Simulation summary

When Tl3VO4 (Imm2) (-1.5% uniaxial strain along [100]) is calculated with r²SCAN, the V/N is 20 A^3/atom.
When SrRhGa (P4/nmm, tetragonal) ((001) biaxial strain, ε = -1.5%) is calculated with HSE, the V/N is 24 A^3/atom.
We ran GGA-PBEsol on Cs3RbN6I2 (P4) and found that its V/N is 28 A^3/atom.
We ran GGA-PBEsol on K2CdBr2Cl2 (C2/m, monoclinic) ((001) biaxial strain, ε = -2.25%) and found that its V/N is 29 A^3/atom.
When CPb3 (P3m1) is calculated with WC, the V/N is 27 A^3/atom.
When Sn2Si3 (Imm2, orthorhombic) is calculated with SOGGA11, the V/N is 25 A^3/atom.
When Zr3CuAu5Al3 (Imm2, orthorhombic) is calculated with N12, the V/N is 17 A^3/atom.
When hcp scandium is calculated with GGA-PBEsol, the V/N is 24 A^3/atom. When it is measured, the volume is 25.00 Å³/atom (diffraction).
We ran GGA-PBEsol on ScGaAlN3 (Imm2, orthorhombic) (uniaxially strained by +1.5% along [010]) and found that its V/N is 10 A^3/atom.
When Ga4AlP4As (I-4m2) is calculated with MS0, the V/N is 21 A^3/atom.
When Li2PbGeCl6 (R3, rhombohedral) is calculated with HSE, the V/N is 26 A^3/atom.
When PtNi2Si (I4/mcm, tetragonal) is calculated with optB86b-vdW, the V/N is 12 A^3/atom.
When Ga2Se2Te (I41md, tetragonal) ((110) biaxial strain, ε = -1.5%) is calculated with PET-MAD-S 1.6 (machine-learned potential), the V/N is 28 A^3/atom. Experimentally, unstrained Ga2Se2Te (I41md) has a volume of 28.26 Å³/atom (diffraction).
When PdNiGe (P4/nmm, tetragonal) is calculated with HISS, the V/N is 13 A^3/atom.
We ran rVV10 on AlCoRhNi (Pmmm, orthorhombic) and found that its V/N is 13 A^3/atom.
When MgZn3S3Te (P3m1) is calculated with r2SCAN+rVV10, the V/N is 22 A^3/atom.
We ran PET-MAD-S 1.6 (machine-learned potential) on AuCu2Al (Pmmm, orthorhombic) and found that its V/N is 14 A^3/atom.
When Si5C (P3m1, trigonal) (under an applied pressure of 2 GPa) is calculated with HSEsol, the V/N is 16 A^3/atom.
We ran r²SCAN on SrLaIr4Ge4 (Cmmm, orthorhombic) and found that its V/N is 19 A^3/atom.
When lead hafnate (PbHfO3) (R3m, rhombohedral) is calculated with LAK, the V/N is 15 A^3/atom. Measurements on PbHfO3 (Pbam) find a volume of 13.97 Å³/atom (diffraction).
We ran r²SCAN on Sc2Pb (P63/mmc, hexagonal) and found that its V/N is 23 A^3/atom.
We ran HSE on Lu2C3N6 (R-3c, rhombohedral) and found that its V/N is 15 A^3/atom. In experiments on it, the volume is 15.13 Å³/atom (293 K, diffraction).
We ran r²SCAN on GaAl2P3 (P31m, trigonal) and found that its V/N is 20 A^3/atom.
We ran HISS on CdZn2STe2 (C222, orthorhombic) and found that its V/N is 25 A^3/atom.